Calculated properties

r2SCANh predicts that bismite (bismuth trioxide) (using the r²SCAN-relaxed structure) has a calculated direct band gap of 3.60 eV. As measured, Bi2O3 (β, tetragonal, P-421c) has a band gap of 2.58 eV. HSE gives L12 LuPt3 a lattice parameter a of 4.058 angstrom. When it is measured, a = 4.027 Å (X-ray powder diffraction). HSE predicts that CdCl2-type cobalt dichloride (at the r2SCAN-D3 optimized geometry) (remark: on the structure from r²SCAN+D3) has an optical permittivity ε_opt of 3.42. r²SCAN gives beryllium orthosilicate in R-3 a polycrystalline shear modulus G of 103 GPa, a Young's modulus of a randomly oriented polycrystal of 261 GPa, an isotropic Poisson ratio ν of 0.268, a C11 of 329 GPa, a C12 of 137 GPa and a C13 of 88.9 GPa. Experimentally, it has a shear modulus of 98.9 GPa (phenacite, single crystal, 298 K, isotropic average), a C11 of 341.9 GPa (phenacite, single crystal, 298 K), a C12 of 148 GPa and a C13 of 136 GPa. revTPSS predicts that gaspéite (nickel(II) carbonate) has an E_f of -1.11 eV per atom. Measurements on NiCO3 (R-3c) find a formation enthalpy of -664 kJ/mol (298 K). HSE gives Zn2P2S6 in C2/m a volume of 22.6 Å3/atom. LDA gives cubic Laves phase GdRh2 a volume of 16.8 Å3/atom. r2SCANh predicts that pentavanadium trisilicide in I4/mcm has a lattice parameter a of 9.314 angstrom and a c lattice constant of 4.681 angstrom. As measured, V5Si3 (I4/mcm) has a = 9.428, c = 4.75 Å (T1, tetragonal).